Computed values

YTi₃Al₈ (R3m, rhombohedral) was studied in DFT-r2SCAN, where its volumetric mass density equals 3.659 g/cm^3, its mean distance to the closest neighbouring atom equals 2.730 Å, its length of lattice vector a equals 5.228 Å, its unit-cell edge length c equals 25.79 Å and its mean Ti-site bond distance (CN = 16) equals 3.094 Å.
CdHgSTe (Pmm2, orthorhombic) ((001) plane strained biaxially by +0.8%) was studied in GAM, where its V/N equals 33.0 Å^3/atom.
Within DFT-PBEsol, Zr₂Si₂TeSe (P4mm, tetragonal) (remark: doubtful) is found to have a Drude plasma energy ħω_p averaged over directions of 1.834 eV, a bare in-plane plasma frequency ωp,ab of 2.197 eV, a Drude plasma energy ħω_p along the c axis of 0.665 eV and a (ρλ)_c of 432.4 10⁻¹⁶ Ω m².
NiCu3 (I4/mmm) was studied in DFT-r2SCAN, where its V/N equals 11.1 Å^3/atom.
Ga₅As₄Sb (I4̄m2, tetragonal) was studied in GFN1-xTB (tight binding) (remark: without LO-TO splitting), where its highest-frequency Γ mode without LO–TO splitting equals 240 cm^-1.
CaC2-type BaO₂ (+0.75% uniaxial strain parallel to [001]) was studied in r²SCAN+D3(BJ)-ATM, where its V/N equals 16.5 Å^3/atom. In the lab, unstrained BaO2 (I4/mmm) shows a volume of 16.33 Å³/atom (diffraction).
SrAl₂S₄ (I422, tetragonal) was studied in DFT-HSE06, where its volumetric mass density equals 2.704 g/cm^3, its mean distance to the closest neighbouring atom equals 2.388 Å, its length of lattice vector a equals 7.499 Å, its unit-cell edge length c equals 5.893 Å and its mean Sr-site bond distance (CN = 8) equals 3.176 Å.
CrHfAs₂ (P3̄m1, trigonal) ((0001) plane strained biaxially by +1%) was studied in HSEsol, where its calculated electronic band gap equals 0.00 eV.
CdZnSSe (Pmm2) was studied in DFT-HSE06, where its calculated minimum direct energy gap equals 2.023 eV. Measurements on Cd0.5Zn0.5S0.5Se0.5 (wurtzite, P63mc) find a band gap of 2.45 eV (film, 300 K, optical transmission).
ZnAlInO₄ (Imma, orthorhombic) was studied in DD-r²SCANH, where its calculated electronic band gap equals 5.15 eV.
Within TPSS, cubic perovskite BaMoO₃ (Pm3̄m, cubic) is found to have a V/N of 13.3 Å^3/atom.
W4Cu3 (P6/mmm) was studied in DFT-r2SCAN, where its V/N equals 13.9 Å^3/atom.